Mg3Zn4O7 [Cm], Cm order with 43% unlike pairs
functional: PBE0@PBE
calculated direct band gap: 4.045 eV

SrCaSn2O6 [Fm-3m], at 5 GPa
functional: HSE06@PBE
calculated direct band gap: 3.715 eV

15R-SiC, +0.5% biaxial strain in the (0001) plane
functional: HSE06
calculated direct band gap: 4.295 eV
lab value: unstrained SiC (cubic, F-43m): smallest direct gap 6.0 eV (300 K)

ZnF2 [Fm-3m], at 2.5 GPa
functional: HSE06
calculated direct band gap: 6.951 eV
lab value: ZnF2 (P42/mnm) at ambient pressure: band gap 7.0 eV

ordered Zr0.5Ti0.5O2 [Cmmm], +2.25% shear strain between [100] and [001]
functional: PBE
calculated direct band gap: 2.225 eV
lab value: unstrained Zr0.5Ti0.5O2 (alloy, Pbcn): band gap 3.65 eV (diffuse reflectance at room temperature)

GeSiN2O [P2_1], +1.2% biaxial strain in the (001) plane
functional: PBE
calculated direct band gap: 3.389 eV

ScTeCl, nanosheet, on the lattice of GaTeCl
functional: HSE06
calculated direct band gap: 2.884 eV

ordered Hf0.5Zr0.5O2 [P2_1/c], +2.25% shear strain between [001] and [010]
functional: HSE06@PBE
calculated direct band gap: 5.739 eV

vacancy-ordered double perovskite Cs2SnCl6 [Fm-3m]
functional: WC
calculated direct band gap: 2.655 eV
lab value: band gap 3.9 eV (vacancy-ordered double perovskite)

cinnabar-type HgO
functional: PBE+D3(BJ)
calculated direct band gap: 1.559 eV

zinc-blende InP
functional: LDA
calculated direct band gap: 0.591 eV
lab value: band gap 1.35 eV (cubic (-43m))

WMoS2Se2, nanosheet
functional: HSE06
calculated direct band gap: 1.980 eV

SnOS [P213]
functional: r2SCAN0
calculated direct band gap: 1.800 eV

GaAlO3 [Cm], +3% uniaxial strain along [100]
functional: GLLB-SC
calculated direct band gap: 5.524 eV
lab value: GaAlO3 (alloy, R-3c): band gap 6.45 eV (film, XPS energy-loss onset)

2H-WSe2
functional: LDA
calculated direct band gap: 1.608 eV
lab value: smallest direct gap 1.69 eV (0 K, reflectance of the A exciton)

SiO2 [C2], +0.75% biaxial strain in the (001) plane
functional: HSE06@PBE
calculated direct band gap: 7.419 eV
lab value: unstrained SiO2 (P42/mnm): optical gap 8.75 eV (single crystal, 290 K, optical absorption threshold)